| Formula | Symmetry | Case | experiment | Theory | Remark | Mean atomic volume [Å³/atom] |
|---|---|---|---|---|---|---|
| rocksaline MgMoN2 | - | +2% uniaxial strain parallel to [0001] | unstrained MgMoN2 (P63/mmc): volume 9.68 Å³/atom (298 K, diffraction) | r2SCAN | - | 9.8 |
| NaRbTe | F-43m | - | - | r2SCAN | - | 43.2 |
| MnRu2Sn | R-3m | - | - | HSE06 | - | 15.0 |
| Ni3ZnAl2 | P4/mmm, no. 123 | - | - | GAM | - | 12.1 |
| YScIn2N4 | R-3m, no. 166 | - | - | MACE-MPA-0 (machine-learned potential) | - | 13.1 |
| LaSnO | P4/nmm, no. 129 | - | - | MACE-MPA-0 (machine-learned potential) | - | 23.1 |
| ordered Sn0.25Ge0.75 | P3m1, no. 156 | - | - | r2SCAN | - | 25.8 |
| Ti2Pt2NiCuAl2 | P-4m2 | - | - | MACE-MPA-0 (machine-learned potential) | - | 14.3 |
| B7P2As3Sb2 | R3m | +2.4% biaxial strain in the (11-20) plane | - | r2SCAN | - | 14.9 |
| AuCuZn | P3m1 | - | - | HSEsol | - | 14.1 |
| NaAgSe | Cmme, no. 67 | - | - | PET-MAD-S 1.6+D3(BJ) (machine-learned potential) | doubtful: it relaxed to a cell whose proportions differ from the given one's by over 8% | 26.2 |
| AgCNS | Pnnm, no. 58 | - | volume 20.16 Å³/atom (diffraction) | LDA | - | 18.3 |